Calculated properties

Crystal; Space group; Case; Method; Remark; Mean atomic volume [A^3/atom]; measured
Sn2SiGeO8; Immm; under biaxial strain of -2.25% in the (001) plane; PET-MAD-S 1.6 (machine-learned potential); -; 9.9; -
Au2CuGe3; P-3m1; +0.75% biaxial strain in the (0001) plane; MACE-MPA-0 (machine-learned potential); -; 19.0; -
CsOs2O6; Fd-3m; +1.5% biaxial strain in the (001) plane; PET-OMAD-S (machine-learned potential); -; 14.7; -
RuFe; Cmmm; -; PBE; -; 13.3; -
MnIn2O4; Fd-3m; +1.5% biaxial strain in the (001) plane; r2SCAN; -; 13.3; -
Mo3CrN4; C2/m; under 15 GPa pressure; SevenNet-0 (machine-learned potential); -; 9.4; -
Sr3TiMoO7; I4mm; -; PBE; -; 13.5; -
PbTiO2Te; P4/mmm; -; r2SCAN; -; 18.6; -
ordered SnSe0.8Te0.2; C2/m; under 0.5 GPa pressure; r2SCAN; -; 27.9; -
Li2La2Ti3Se10; I4/mmm; under 4 GPa pressure; PBEsol; -; 20.4; -
ordered Hf0.25Zr0.75O2; P-4m2; under biaxial strain of +1.6% in the (001) plane; PW91; -; 11.8; -
Ge2SbInTe5; P3m1; under biaxial strain of -2.4% in the (0001) plane; r²SCAN+rVV10; -; 29.0; -
ZnHgSSe; P3m1; -; r2SCAN; -; 24.4; -
Al3AsSb2; Imm2; -; PBEsol; -; 27.0; -
zincblende Sn0.5Ge0.5; -; -; GFN1-xTB (tight binding); -; 28.3; -
In2NP; Pmn2_1; -; r2SCAN; -; 20.1; -
Na8MnO6; P6_3cm; -; PBE+U; -; 14.9; -
Mg2SiCO6; R32; -; PBE; -; 10.4; -
SrC2N2S2; C2/c; -2% biaxial strain in the (001) plane; r2SCAN; -; 18.7; unstrained SrC2N2S2 (C2/c): volume = 19.12 Å³/atom (diffraction)
WNbS2Se2; P-6m2; -; optB88-vdW; -; 20.7; -
InGaPSb; Pmm2; under biaxial strain of +2.4% in the (100) plane; PBE; -; 29.1; -
ordered CoGe0.25Si0.75; R3; under biaxial strain of +0.75% in the (0001) plane; PBE; -; 11.4; -
rhombohedral LiNbO3; R3c; under 6 GPa pressure; SevenNet-0+D3(BJ) (machine-learned potential); -; 10.2; LiNbO3 (R3c) at ambient pressure: volume = 10.63 Å³/atom (293 K, diffraction)
Te5Se7; P1; -1% biaxial strain in the (001) plane; r²SCAN+D3(BJ); doubtful: it relaxed to a cell whose proportions differ from the given one's by over 8%; 30.0; -
ZrPtS4; P2/c; -; PET-OMAD-S+D3(BJ) (machine-learned potential); -; 18.7; -
YRe2SiC; Cmcm; -; MACE-MPA-0 (machine-learned potential); -; 15.7; -
HfSi2O6; C222; -; r2SCAN; -; 16.8; -
calcite-type FeBO3; -; +0.8% axial strain in the [0001] direction; PBEsol; not the ground state; 9.0; unstrained FeBO3 (R-3c): volume = 8.95 Å³/atom (diffraction)
SrCaTi2O6; Cmmm; under biaxial strain of -1% in the (001) plane; rigid-ion Morse (force field); -; 11.6; -
SrZn2Ge2; I4/mmm; at 1.5 GPa; BLYP; -; 22.0; -
TaNbP2; Pc; -1% biaxial strain in the (001) plane; PET-OMat-S+D3(BJ) (machine-learned potential); -; 15.4; -
Co2PtNiSi4; Pm; at 3 GPa; PBEsol; -; 12.3; -